MACE-MPA-0+D3(BJ) (machine-learned potential) run on GaBr2I (space group C2/m) finished: volume = 30.3 A^3/atom
PET-OMAD-S (machine-learned potential) run on Hf4MnRh3 (space group P4/mmm), +0.8% uniaxial strain along [110] finished: volume = 16.5 A^3/atom
BEEF-vdW run on IrCu4Ag (space group P3m1), uniaxially strained by +2% along [11-20] finished: volume = 14.0 A^3/atom
PET-MAD-S 1.6 (machine-learned potential) run on calcium orthostannate (space group Pbam), (100) plane strained biaxially by +1% finished: volume = 13.2 A^3/atom; vs expt.: unstrained Ca2SnO4 (Pbam): volume 13.02 Å³/atom (diffraction)
WC run on Mg4NiPd2Ag (space group R-3m) finished: volume = 15.7 A^3/atom
SevenNet-0 (machine-learned potential) run on Pd4NiAuIn6 (space group I4/mmm) finished: volume = 18.2 A^3/atom
HISS run on Co4NiSi5 (space group P4/m) (remark: doubtful) finished: volume = 10.4 A^3/atom
r2SCAN run on In2Sc3GaN6 (space group Pm) finished: volume = 11.6 A^3/atom
PET-OMat-S (machine-learned potential) run on Ni6Cu5Al (space group Immm) finished: volume = 11.3 A^3/atom
SevenNet-0 (machine-learned potential) run on Mg2Au3Ag4 (space group C2/m) finished: volume = 18.0 A^3/atom
rev-vdW-DF2 run on TaWS2Te2 (space group P3m1) finished: volume = 21.9 A^3/atom
PBEsol run on anticotunnite magnesium germanide, (001) plane strained biaxially by +0.8% finished: volume = 20.1 A^3/atom